Nb2Co3Ge (P6_3/mmc) / r²SCAN / unit cell dimension a 4.855 Å / unit-cell parameter c 7.596 Å / calculated density 9.324 g/cm³ / mean nearest-neighbour distance 2.484 Å / smallest interatomic separation 2.351 Å
TiFe2Ir (F-43m), gold-for-iridium substitution (Au_{Ir}), 1-in-8 replacement / r²SCAN (remark: doubtful) / unit cell dimension a 6.003 Å / mean distance between the dopant and its 8 nearest neighbours 2.655 Å / lattice volume change on a per-atom basis 0.915 %
Ta2WMoP4 (P-6m2) / r²SCAN / unit cell dimension a 3.273 Å / unit-cell parameter c 13.01 Å / calculated density 10.54 g/cm³ / mean nearest-neighbour distance 2.479 Å / smallest interatomic separation 2.466 Å
tetragonal SrTiO3 (I4/mcm), As substituting for O (6-fold site), 1 in 24 / r²SCAN / unit cell dimension a 5.528 Å / unit-cell parameter c 8.172 Å / mean distance between the dopant and its 2 nearest neighbours 2.351 Å / lattice volume change on a per-atom basis 4.789 %
Pt9In2Bi (P4/mmm), Sn substituting for Bi, 1 in 4 / r²SCAN / unit cell dimension a 4.039 Å / unit-cell parameter c 12.15 Å / mean distance between the dopant and its 12 nearest neighbours 2.853 Å / lattice volume change on a per-atom basis -0.633 %
RbK2P (Fm-3m), arsenic-for-phosphorus substitution (As_{P}), 1-in-8 replacement / r²SCAN / unit cell dimension a 8.006 Å / mean distance between the dopant and its 8 nearest neighbours 3.503 Å / lattice volume change on a per-atom basis 0.776 %
Sr2Mg5Si3 (Cmm2), barium-for-strontium substitution (Ba_{Sr}) (12-fold site), 1-in-6 replacement / r²SCAN / unit cell dimension a 6.388 Å / b lattice parameter 6.398 Å / unit-cell parameter c 11.89 Å / mean distance between the dopant and its 12 nearest neighbours 3.535 Å / lattice volume change on a per-atom basis 1.112 %
Pd2Au3In3 (P31m), cadmium-for-gold substitution (Cd_{Au}), 1-in-9 replacement / r²SCAN / unit cell dimension a 7.227 Å / unit-cell parameter c 3.315 Å / mean distance between the dopant and its 12 nearest neighbours 3.058 Å / lattice volume change on a per-atom basis 1.037 %
AuCu4 (Immm) / r²SCAN / unit cell dimension a 2.674 Å / b lattice parameter 3.539 Å / unit-cell parameter c 13.48 Å / calculated density 11.75 g/cm³ / mean nearest-neighbour distance 2.527 Å / smallest interatomic separation 2.490 Å
RbPS3 (Immm), tin-for-phosphorus substitution (Sn_{P}), 1-in-8 replacement / r²SCAN / unit cell dimension a 6.992 Å / b lattice parameter 8.760 Å / unit-cell parameter c 9.403 Å / mean distance between the dopant and its 4 nearest neighbours 2.399 Å / lattice volume change on a per-atom basis 1.650 %
BeSnSb2 (I-42d) / r²SCAN / unit cell dimension a 6.078 Å / unit-cell parameter c 12.20 Å / calculated density 5.471 g/cm³ / mean nearest-neighbour distance 2.558 Å / smallest interatomic separation 2.468 Å
CaIrGaSn (Cmc2_1), zinc-for-tin substitution (Zn_{Sn}), 1-in-8 replacement / r²SCAN / unit cell dimension a 4.250 Å / b lattice parameter 10.59 Å / unit-cell parameter c 7.297 Å / mean distance between the dopant and its 12 nearest neighbours 3.034 Å / lattice volume change on a per-atom basis -0.527 %
Ba3ScHf2O9 (P-3m1) / r²SCAN / unit cell dimension a 5.911 Å / unit-cell parameter c 7.247 Å
InSiTe3 (P-31m) / rVV10 / unit cell dimension a 7.221 Å / unit-cell parameter c 7.158 Å
HfTaFe4 (P-3m1) / r²SCAN / unit cell dimension a 4.914 Å / unit-cell parameter c 8.036 Å
AuCoS2 (P2/c), mercury-for-gold substitution (Hg_{Au}), 1-in-8 replacement / r²SCAN / unit cell dimension a 6.824 Å / b lattice parameter 3.368 Å / unit-cell parameter c 5.888 Å / mean distance between the dopant and its 2 nearest neighbours 2.493 Å / lattice volume change on a per-atom basis 0.912 %
CaAgBi (P6_3mc) / r²SCAN / unit cell dimension a 4.850 Å / unit-cell parameter c 7.834 Å / calculated density 7.426 g/cm³ / mean nearest-neighbour distance 2.989 Å / smallest interatomic separation 2.913 Å [measured: a = 4.802, c = 7.826 Å (powder XRD)]
Sr3NbAl2O9 (P-3m1), lanthanum-for-strontium substitution (La_{Sr}) (site 2 of 2), with 16.7% lanthanum / r²SCAN / unit cell dimension a 5.456 Å / unit-cell parameter c 6.716 Å / mean distance between the dopant and its 12 nearest neighbours 2.716 Å / lattice volume change on a per-atom basis 0.003 %
wolframite-type magnesium molybdate, silver-for-magnesium substitution (Ag_{Mg}), 1-in-4 replacement / r²SCAN / unit cell dimension a 4.737 Å / b lattice parameter 5.785 Å / unit-cell parameter c 4.918 Å / mean distance between the dopant and its 6 nearest neighbours 2.211 Å / lattice volume change on a per-atom basis 3.419 %
6R-tantalum diselenide, gadolinium-for-tantalum substitution (Gd_{Ta}) (site 2 of 2), 1-in-8 replacement / rVV10 / unit cell dimension a 3.588 Å / unit-cell parameter c 38.14 Å / mean distance between the dopant and its 6 nearest neighbours 2.809 Å / lattice volume change on a per-atom basis 4.104 %
Y2Pt3AuAl4 (P-4m2), copper-for-platinum substitution (Cu_{Pt}) (4-fold site), 1-in-12 replacement / r²SCAN / unit cell dimension a 4.219 Å / unit-cell parameter c 10.43 Å / mean distance between the dopant and its 4 nearest neighbours 2.530 Å / lattice volume change on a per-atom basis -0.289 %
InGaAlP3 (Pm), lead-for-gallium substitution (Pb_{Ga}) (site 1 of 2), 1-in-4 replacement / r²SCAN / unit cell dimension a 6.984 Å / b lattice parameter 4.004 Å / unit-cell parameter c 9.806 Å / mean distance between the dopant and its 4 nearest neighbours 2.677 Å / lattice volume change on a per-atom basis 3.575 %
La2Fe2GeSi (P4mm) / r²SCAN / unit cell dimension a 4.136 Å / unit-cell parameter c 7.130 Å
AgGaSnS4 (I-4) / r²SCAN / unit cell dimension a 5.775 Å / unit-cell parameter c 10.19 Å